MnKGeO4 in Pnma, orthorhombic by r2SCAN+U+rVV10 → density ρ 4.43 g/cm3, energy relative to the most stable decomposition products 111 meV/atom
AuTlF4 in I4/mcm, tetragonal by r2SCAN+rVV10 → K_0 30 GPa
NbTlS3 in Cmc21, orthorhombic by r²SCAN → magnetic moment 0.00 μB/atom
NbNaS3 in R-3, rhombohedral by r2SCAN+rVV10 → cell volume per atom 22.3 A^3/atom
CdRbP in P63/mmc, hexagonal, element: Rb by PBEsol, harmonic → lowest Γ-point optical phonon frequency (PBEsol, negative if imaginary) 44 cm^-1, PBEsol maximum zone-center phonon frequency without the nonanalytic term 272 cm^-1, PBEsol frequency of the softest cell-doubling mode (negative values denote imaginary modes) 27 cm^-1, GGA-PBEsol frequency of the leading phonon instability (negative, 0 if absent) 0 cm^-1, PBEsol highest phonon frequency ω_max 322 cm^-1, average phonon wavenumber in GGA-PBEsol 128 cm^-1
trirutile FeMgLiF6 in P42nm, tetragonal by PBE+U → density ρ 3.26 g/cm3
PtRb2P2 in Cmcm, orthorhombic by r²SCAN → density ρ 4.89 g/cm3, energy relative to the most stable decomposition products -9 meV/atom, cohesive energy of the solid 3.44 eV atom⁻¹
CoCl2·2H2O in C2/m, monoclinic by r²SCAN → magnetic moment 0.00 μB/atom
TbAsS in Pnma, orthorhombic by r²SCAN → E_f -1.82 eV atom⁻¹
NaPS2 in Cc, monoclinic by HSE → calculated lowest direct bandgap 2.66 eV, density ρ 2.08 g/cm3
Ta9Os9Rh2 in I4/m by GGA-PBE → E_f -0.31 eV atom⁻¹
MnCsBr3 in P63/mmc, hexagonal by GGA-PBE → largest site-resolved magnetic moment 4.37 Bohr magnetons, magnetic polarization J 0.00 T, energy of the lowest non-ferromagnetic order relative to the ferromagnetic state -50 meV per magnetic atom; vs measured: ordered moment 3.3 μB (for Mn, extrapolated to 0 K, by neutron scattering)
PdMnBaAs2 in P4/nmm, tetragonal by r²SCAN → cell volume per atom 23.1 A^3/atom
LaCs3Br6 in P21/c, monoclinic by r2SCAN+rVV10 → E_f -2.14 eV atom⁻¹
VCrKO6 in P-1, triclinic by GGA-PBEsol → E_f -2.06 eV atom⁻¹
Mn4ZnO5 in I-4, tetragonal, start: HSE06 by spin-polarised G₀W₀@HSE06 → separation between the conduction band edge and the lowest unoccupied d level in G₀W₀ starting from HSE06 3.01 eV
RhScTe in F-43m, cubic by r²SCAN → density ρ 7.41 g/cm3, energy relative to the most stable decomposition products -111 meV/atom, cohesive energy of the solid 5.10 eV atom⁻¹
Ti2MgSi2 in P4/mbm, tetragonal by r²SCAN → E_f -0.50 eV atom⁻¹
CsLi2(OH)3 in P21/m by r²SCAN → E_f -1.58 eV atom⁻¹
Sr3NiInO6 in R-3c by r²SCAN → density ρ 5.95 g/cm3, energy relative to the most stable decomposition products 0 meV/atom, cohesive energy of the solid 5.04 eV atom⁻¹, density of states at the Fermi level 0.49 per eV per atom
UAuTe2 in P3m1, trigonal by GGA-PBE → density ρ 8.94 g/cm3, energy relative to the most stable decomposition products 156 meV/atom, cohesive energy of the solid 3.89 eV atom⁻¹, density of states at the Fermi level 0.32 per eV per atom
HfFe2Br10 in P2/c, monoclinic by r2SCAN+rVV10 → density ρ 4.79 g/cm3, energy relative to the most stable decomposition products 3 meV/atom, cohesive energy of the solid 3.43 eV atom⁻¹
Ru2SiAs in Pmn21, orthorhombic by r²SCAN → calculated band gap E_g 0.00 eV
GaRu4V2As in P4/mmm, tetragonal by r²SCAN → cell volume per atom 13.4 A^3/atom